ordered W0.5Mo0.5O3 (#65), under 5 GPa pressure
functional: PET-OMat-S (machine-learned potential)
average volume per atom: 15.0 Å3/atom

Ag (#225)
functional: GFN1-xTB (tight binding)
average volume per atom: 18.9 Å3/atom
expt.: volume 16.87 Å³/atom (diffraction)

Ga2AlSb3 (P63mc)
functional: PBE+D4
average volume per atom: 29.1 Å3/atom

ScNbO4 (P-4m2)
functional: r2SCAN
average volume per atom: 10.6 Å3/atom

σ-AlTa2, uniaxial strain ε = -1% along [110]
functional: MACE-MPA-0 (machine-learned potential)
average volume per atom: 17.1 Å3/atom

I6Rb2Te (#225)
functional: r2SCAN
average volume per atom: 45.3 Å3/atom

BiLiO3 (#167), under 7.5 GPa pressure
functional: SevenNet-l3i5 (machine-learned potential)
average volume per atom: 11.7 Å3/atom

CInNbTi (#186)
functional: PBE
average volume per atom: 15.5 Å3/atom

Sc2InGaO6 (R3), -1.2% biaxial strain in the (0001) plane
functional: PBEsol
average volume per atom: 11.3 Å3/atom

double perovskite AgBr6Cs2In
functional: PBEsol
average volume per atom: 32.5 Å3/atom

ordered Hf0.5Zr0.25Ti0.25N (#10), (001) biaxial strain, ε = -1.5%
functional: LAK
average volume per atom: 11.3 Å3/atom

ZrTiGeSi3 (C2), +1% biaxial strain in the (001) plane
functional: LDA
average volume per atom: 15.4 Å3/atom

ordered Si0.625Ge0.375 (#215), (111) biaxial strain, ε = -1.2%
functional: Tersoff (force field)
average volume per atom: 20.6 Å3/atom

Ge2NI (Pmn21)
functional: rev-vdW-DF2
average volume per atom: 21.6 Å3/atom

Cu2Pt (#225)
functional: LAK
average volume per atom: 16.7 Å3/atom

BLuO3 (#62), under 3 GPa pressure
functional: PBE+U
average volume per atom: 10.3 Å3/atom
expt.: BLuO3 (R-3c) at ambient pressure: volume 11.31 Å³/atom (diffraction)

CdPbSeTe (#160), uniaxial strain ε = -3% along [11-20]
functional: r2SCAN
average volume per atom: 28.4 Å3/atom

MoN2Nb (#164), (11-20) biaxial strain, ε = +1%
functional: PET-OMAD-S (machine-learned potential)
average volume per atom: 10.3 Å3/atom

CGeO6Si (#3)
functional: PBE
average volume per atom: 12.5 Å3/atom

ordered CsSn0.5Ge0.5I3 (#83)
functional: PBE
average volume per atom: 46.2 Å3/atom

CaCdFP (#129)
functional: r2SCAN+rVV10+SOC
average volume per atom: 18.1 Å3/atom

PbSi4Ge5 (I-4m2)
functional: GFN1-xTB (tight binding)
average volume per atom: 24.7 Å3/atom

AgCr4InSe8 (#216), (111) biaxial strain, ε = -1.5%
functional: MACE-MPA-0 (machine-learned potential)
average volume per atom: 22.4 Å3/atom

CuPt-ordered InP0.5As0.5 (#160)
functional: PET-OMAD-S (machine-learned potential)
average volume per atom: 26.8 Å3/atom

B4CoNi2Ru (#6)
functional: PBE
average volume per atom: 8.5 Å3/atom

ordered Sr3Sn0.5Ge0.5O (#51), Pmma configuration, 67% heteroatomic pairs
functional: SevenNet-l3i5 (machine-learned potential)
average volume per atom: 27.1 Å3/atom

GaSeTeTl (#156)
functional: PBE+D3(BJ)
average volume per atom: 30.2 Å3/atom

As2BaMn2 (#139)
functional: MACE-MPA-0 (machine-learned potential)
remark: not the ground state
average volume per atom: 20.5 Å3/atom

IrNi3Si4 (#146)
functional: r2SCAN+rVV10
average volume per atom: 11.6 Å3/atom

AlO3Sc (#161)
functional: PBEsol
average volume per atom: 9.8 Å3/atom
expt.: AlO3Sc (Pnma): volume 9.30 Å³/atom (293 K, diffraction)

O5WZr (#107), under 3 GPa pressure
functional: PBE
average volume per atom: 19.2 Å3/atom

Ga2N3Y (#15)
functional: r2SCAN
average volume per atom: 11.4 Å3/atom